First-principles data

| Formula | Space group | Case | Method | Remark | Result | experimental value |
|---|---|---|---|---|---|---|
| PtSnS₄ | R3̄m, #166 | - | r2SCAN+rVV10 | - | shear modulus G 25 GPa; Young's modulus E 63 GPa | - |
| Ag2InAlTe4 | I-4 | temperature: 300 | derived from AMSET without the carriers' screening of phonons (r2SCAN's bands fitted to HSE06's, with spin-orbit coupling), and from the phonons' Boltzmann equation (r2SCAN) | - | figure of merit zT at 600 K and optimal hole doping, with κ_l scaled from its 300 K value 0.77 | - |
| PtS₂ | P3̄m1, #164 | - | vdW-DF-cx | - | formation energy per atom -0.41 eV per atom | formation enthalpy -26 kcal/mol (298 K) |
| VFe₆Co | I4/mmm, #139 | - | r2SCAN | - | net spin moment 1.87 μB/atom | - |
| Ni₂FeS₃ | P6₃/mcm, #193 | - | Meep, on r2SCAN with the gap of HSE06 | - | 193 nm extinction ratio as a wire-grid polarizer 38.1 dB; WGP transmittance at 193 nm 29 % | - |
| KInSb₃P | P2₁/m, #11 | - | HSE06 | - | calculated smallest direct band-gap energy E_g,dir 1.03 eV | - |
| Li₃UF₆ | P4/nmm, #129 | - | r2SCAN+U | - | calculated smallest direct band-gap energy E_g,dir 1.98 eV | - |
| Mg2GeS4 | Pnma | - | r2SCAN | - | ρ 2.87 g cm⁻³; energy above the lowest-energy combination of other phases -38 meV atom⁻¹; cohesive energy per atom 3.90 eV per atom | - |
| In₂Te₃ | P6₃mc, #186 | - | optB86b-vdW | - | average volume per atom 30.9 Å³ per atom | In2Te3 (F-43m): volume 35.18 Å³/atom (diffraction) |
| 6H-GaN | P6₃mc, #186 | temperature: 300 | r2SCAN | - | c-axis lattice thermal conductivity at 300 K from the Boltzmann transport equation with r2SCAN 128.84 W m-1 K-1; r2SCAN gain in phonon thermal conductivity at 300 K with all elements monoisotopic 36.7 % | GaN (wurtzite, P63mc): thermal conductivity 225 W/(m K) (along c, low defect density, natural isotopes) |
| ordered K₀.₁₂₅Li₀.₈₇₅O | P3̄m1, #164 | - | r2SCAN | - | net spin moment 0.00 μB/atom | - |
| MgSi | P2₁/m, #11 | - | r2SCAN | - | electrical resistivity due to phonon scattering at 300 K in the direction of highest conductivity (r²SCAN plus any spin-orbit coupling correction) 29.87 μΩ·cm | - |
| InNb3S6 | P6322 | - | r2SCAN | - | shear modulus G 36 GPa; Young's modulus E 85 GPa | - |
| ScSbS₃(001) slab | Pna2₁, #33 | - | r2SCAN | may be polar | E_surf 0.44 J m⁻² | - |
| MgSnP2 | P-4m2 | - | r2SCAN+rVV10 | - | formation energy per atom -0.39 eV per atom | - |
| Sc₂RuN | I4mm, #107 | - | r2SCAN | the magnetic order is undecided | net spin moment 0.04 μB/atom | - |
| MgTa₂O₄ | Pnnm, #58 | - | HSE06 | - | calculated bandgap energy 2.36 eV | - |
| CsZnInTe3 | C2/c | - | r2SCAN+rVV10 | - | net spin moment 0.00 μB/atom | - |
| Mg₂CdAs₂(110) slab | I4₁/acd, #142 | - | r2SCAN | - | E_surf 0.64 J m⁻² | - |
| Pd₅Al₃(201) slab | Pbam, #55 | - | r2SCAN | - | E_surf 1.51 J m⁻² | - |
| Cu₂In₉N₈(101) slab | I4̄m2, #119 | - | r2SCAN | - | E_surf 1.41 J m⁻² | - |
| V₃WRe | I4mm, #107 | spin-orbit: if heavy | the bands' velocities (r2SCAN, with PBEsol's spin-orbit correction) | - | r2SCAN plasma energy including any spin-orbit correction 5.90 eV | - |
| Ru₂SiS₄(110) slab | Fd3̄m, #227 | - | r2SCAN | - | E_surf 0.94 J m⁻² | - |
| Mg₂Sc₄Zr₃N₉ | Immm, #71 | - | r2SCAN | - | average volume per atom 11.4 Å³ per atom | - |
| La9BiP6S2 | R-3 | - | r2SCAN | - | ρ 5.57 g cm⁻³; energy above the lowest-energy combination of other phases 31 meV atom⁻¹; cohesive energy per atom 5.47 eV per atom; electronic density of states at the Fermi level N(E_F) 0.23 per eV per atom | - |
| chalcopyrite CuAlTe₂ | - | - | DD-RSH-CAM with spin-orbit coupling | - | calculated lowest direct band-to-band transition energy minus band gap in DD-RSH-CAM 0.05 eV | - |
| Zn2SnSiP4 | I-4 | - | HSE06 | - | calculated bandgap energy 1.95 eV | - |
| LiAgPbTe₂ | P3m1, #156 | - | r2SCAN | - | formation energy per atom -0.58 eV per atom | - |
| La₂YTe₃ | P6̄2m, #189 | - | r2SCAN | - | calculated bandgap energy 0.00 eV | - |
| TaNbO3F3 | R3m | (01-12) surface | r2SCAN | - | E_surf 0.92 J m⁻² | - |
| 3R-AgCrO₂ | - | - | r2SCAN | - | bulk modulus B_0 160 GPa | - |
| Hg₅Zn₇S₁₂ | P2₁, #4 | - | r2SCANh | - | average volume per atom 21.9 Å³ per atom | - |